First-principles data

We ran revPBE+D3 on EuCdGeS₄ (Ama2, no. 40) and found that its energy of formation is -1.05 eV/atom.
When Ca4Al6WO16 (I-43m) is calculated with B3LYP, the volume is 15.5 Å³/atom. Experiment gives it a volume of 14.85 Å³/atom (diffraction).
We ran HSE06 on rocksalt DyAs and found that its energy of formation is -1.76 eV/atom. Measurements on it find a formation enthalpy of -78.1 kcal/mol (NaCl structure).
We ran r2SCAN on beta-GaS and found that its computed band gap is 2.10 eV. When GaS (P63/mmc) is measured, the band gap is 2.5 eV.
When sphalerite ZnTe is calculated with revTPSS, the lattice constant a is 6.110 Å. Experimentally, ZnTe (F-43m) has a = 6.101 Å.
We ran revPBE+D3 on Rb₂In₂(Te₄O₁₀)(TeO₃)₂ (P1̄, no. 2) and found that its volume is 17.6 Å³/atom. Experiment gives Rb2In2(Te4O10)(TeO3)2 (P-1) a volume of 17.27 Å³/atom (298 K, diffraction).
We ran r2SCAN, at 300 K with vibrations on Rh (Fm-3m) and found that its volume is 13.8 Å³/atom. In the lab, Rh (Fm-3m) shows a volume of 13.75 Å³/atom (diffraction).
When marcasite-type RuP₂ (Pnnm, no. 58) is calculated with AM05, the volume is 14.2 Å³/atom. Experiment gives it a volume of 14.42 Å³/atom (diffraction).
We ran rev-vdW-DF2 on CsIO3 (R3m) and found that its lattice constant a is 6.555 Å and its lattice constant c is 8.078 Å. Experiment gives it a = 6.605 Å.
When monoclinic HfO₂ (P2₁/c, no. 14) (on the r2SCAN structure) is calculated with an optimally tuned hybrid with spin-orbit coupling, the computed band gap is 6.38 eV. In the lab, it shows a band gap of 5.7 eV (monoclinic).
We ran revPBE on RhSb3 (Im-3) and found that its lattice constant a is 9.421 Å. Experiment gives RhSb3 (Im-3) a = 9.232 Å (skutterudite, 298 K).
We ran r2SCANh on brucite Mg(OH)₂ (P3̄m1, no. 164) and found that its lattice constant a is 3.135 Å and its lattice constant c is 4.676 Å. When it is measured, a = 3.13, c = 4.74 Å (brucite).
We ran rVV10 on L21 Ni₂TiSn and found that its volume is 14.6 Å³/atom. Experiment gives it a volume of 14.11 Å³/atom (diffraction).
We ran B3LYP on Zr₂SnC MAX phase and found that its lattice constant a is 3.405 Å and its lattice constant c is 14.727 Å. Measurements on it find a = 3.358, c = 14.57 Å (211 MAX phase).
When Li2ZrF6 (P-31m) is calculated with revPBE+D3 (remark: the highest of several in any direction), the LO phonon at Γ is 609 cm⁻¹.
When rocksalt LiCl (Fm3̄m, no. 225) is calculated with r2SCAN, the bulk modulus is 35 GPa. When it is measured, the bulk modulus is 29.8 GPa (rocksalt, 293 K).
When cubic Laves phase ZrMo₂ is calculated with r2SCAN+rVV10, the bulk modulus is 200 GPa. As measured, it has a bulk modulus of 200.4 GPa.
We ran r2SCAN+rVV10 on orthorhombic CrB and found that its volume is 8.2 Å³/atom. Experimentally, it has a volume of 8.50 Å³/atom (diffraction).
We ran MS2 on tetragonal CsPb₂Br₅ (I4/mcm, no. 140) and found that its volume is 35.0 Å³/atom.
We ran BLYP on zircon-type YCrO₄ and found that its volume is 13.8 Å³/atom. Measurements on YCrO4 (I41/amd) find a volume of 13.17 Å³/atom (diffraction).
We ran r2SCAN on NaBO₂ (R3̄c, no. 167) and found that its energy of formation is -2.42 eV/atom. As measured, it has a formation enthalpy of -1958.1 kJ/mol for Na2B2O4, or -2.5368 eV/atom (298 K).
When Tl₂SnS₃ (C2/m, no. 12) is calculated with rVV10, the energy of formation is -0.44 eV/atom.
When ReB4 (P63/mmc) is calculated with MS2, the isotropic shear modulus is 210 GPa, the isotropic Young's modulus is 519 GPa, the isotropic Poisson's ratio is 0.238, the elastic constant C11 is 604 GPa, the elastic constant C12 is 139 GPa and the elastic constant C13 is 127 GPa.
When θ-Fe₄Al₁₃ (C2/m, no. 12) is calculated with PBE+D3, the lattice constant a is 15.278 Å, the lattice constant b is 7.931 Å, the lattice constant c is 12.285 Å and the cell angle β is 107.69 degrees. In the lab, Fe4Al13 (C2/m) shows a = 15.495, b = 8.084, c = 12.491 Å (monoclinic, powder XRD, on the paper's own axes).
When antifluorite Na₂Se is calculated with LDA, the lattice constant a is 6.645 Å. As measured, Na2Se (Fm-3m) has a = 6.823 Å (antifluorite).
When corundum-type Ti₂O₃ (R3̄c, no. 167) is calculated with revTPSS, the energy of formation is -2.94 eV/atom. In experiments on Ti2O3 (R-3c), the formation enthalpy is -1521.9 kJ/mol.
When Sc₅Ge₃ (P6₃/mcm, no. 193) is calculated with HSEsol, the volume is 19.6 Å³/atom.
We ran rVV10 on hexagonal Sc₃In (P6₃/mmc, no. 194) and found that its volume is 23.2 Å³/atom. In the lab, Sc3In (P63/mmc) shows a volume of 23.13 Å³/atom (diffraction).
We ran LAK on Ce₃Pd₃Bi₄ (I4̄3d, no. 220) and found that its net moment is 0.00 μB/atom.
We ran RPA on chalcopyrite ZnSiP₂ (on the r2SCAN structure) and found that its bulk modulus is 94 GPa. When ZnSiP2 (I-42d) is measured, the bulk modulus is 97.5 GPa (powder).
When Ba₄Ru₃O₁₀ (Cmce, no. 64) is calculated with r2SCANh, the computed least direct gap is 1.31 eV.
We ran PBEsol on orthorhombic CaTa₂O₆ (remark: of the electrons alone, at long wavelengths) and found that its refractive index is 2.24 and its birefringence is 0.207.